Calculated properties

r2SCAN+rVV10 run on HfZr3O8 (space group Amm2) finished: computed widest band gap in the vicinity of the Fermi level = 4.699 eV, computed E_LUMO − E_HOMO = 4.699 eV
HSE06@PBE run on Rb₂SnF₆ (space group P3̄m1) finished: computed widest band gap in the vicinity of the Fermi level = 7.862 eV, computed E_LUMO − E_HOMO = 7.862 eV
HSE06@PBE run on tetragonal lithium metaborate, B-site Zn, 12.5% Zn doping finished: computed widest band gap in the vicinity of the Fermi level = 7.351 eV, computed E_LUMO − E_HOMO = 0.762 eV, total spin moment ms of the cell = 1 μB, largest local spin magnetic moment μ_spin = 0.120 μB; vs experiment: undoped LiBO2 (P21/c): optical gap 7.56 eV (vacuum-UV transmission cutoff)
GFN1-xTB (tight binding) run on wurtzite BP (space group P6₃mc), Si(P), 1/18 substitution finished: computed widest band gap in the vicinity of the Fermi level = 2.447 eV, computed E_LUMO − E_HOMO = 0.000 eV; vs experiment: undoped BP (zinc blende, F-43m): band gap 2.0 eV